## eldfellite-type NaV(SO4)2
r2SCAN+U results
average volume per atom: 12 A^3/atom
experiment: volume 12.30 Å³/atom (293 K, diffraction)

## gamma-MoC in P-6m2
r2SCAN results
average volume per atom: 10 A^3/atom

## Mg5NiO6 in C2/m
r2SCAN+U results
average volume per atom: 9 A^3/atom

## Sr7Sn(BO3)6 in R-3
r2SCAN results
average volume per atom: 13 A^3/atom

## HfZr2N3 in P-3m1
r2SCAN results
average volume per atom: 12 A^3/atom

## Sb6O7(SO4)2 in Ccc2
r2SCAN results
average volume per atom: 15 A^3/atom
experiment: volume 14.51 Å³/atom (296 K, diffraction)

## MgNb4O10 in P1
r2SCAN results
average volume per atom: 12 A^3/atom

## Sr3Sc4O9 in R3
r2SCAN results
average volume per atom: 14 A^3/atom

## CdCN3H6Br3 in C2/c
r2SCAN+rVV10 results
average volume per atom: 15 A^3/atom

## La4O4S3 in Amm2
r2SCAN results
average volume per atom: 20 A^3/atom

## ordered MgSe0.5S0.5 in P3m1
r2SCAN results
average volume per atom: 24 A^3/atom

## Y2(CO3)2(C2O4)·2H2O in Cmcm
r2SCAN+rVV10 results
average volume per atom: 13 A^3/atom

## alpha-manganese molybdate
r2SCAN+U results
average volume per atom: 14 A^3/atom
experiment: volume 14.23 Å³/atom (diffraction)

## AgCuGeSe3 in Cc
r2SCAN results
average volume per atom: 24 A^3/atom

## RbPrSe2 in R-3m
r2SCAN+rVV10 results
average volume per atom: 33 A^3/atom
experiment: volume 32.34 Å³/atom (153 K, diffraction)

## KCdAs in P4/nmm
r2SCAN+rVV10 results
average volume per atom: 27 A^3/atom

## lithium hexafluorophosphate in R-3
r2SCAN results
average volume per atom: 11 A^3/atom

## hafnium molybdate in P-3m1
r2SCAN+rVV10 results
average volume per atom: 15 A^3/atom

## Sb4As2Se3 in C2/m
r2SCAN+rVV10 results
average volume per atom: 28 A^3/atom

## SrPd2S4 in P2_1/m
r2SCAN results
average volume per atom: 21 A^3/atom

## Mg(NH3)2Br2 in Pnma
r2SCAN+rVV10 results
average volume per atom: 12 A^3/atom

## ScNi4Au in F-43m
r2SCAN results
average volume per atom: 13 A^3/atom

## Ba2YFeO6 in Fm-3m
r2SCAN+U results
average volume per atom: 14 A^3/atom

## Sc3P2 in Pnma
r2SCAN results
average volume per atom: 19 A^3/atom